Benchmark for C4H10Cl4HfSe2 (P21)

Volume: calculated: r2SCAN+rVV10 14.74 Å³/atom | measured: 14.99 Å³/atom (120 K, diffraction)